First-principles data

crystal; symmetry; case; method; V/N [Å^3/atom]; experiment
Cs2IBr; No. 123; -; PET-MAD-S 1.6 (machine-learned potential); 44.6; -
Bi2O3; No. 164; at p = 1.5 GPa; PET-OMAD-S (machine-learned potential); 15.0; Bi2O3 (P-421c) at ambient pressure: volume = 16.91 Å³/atom (diffraction)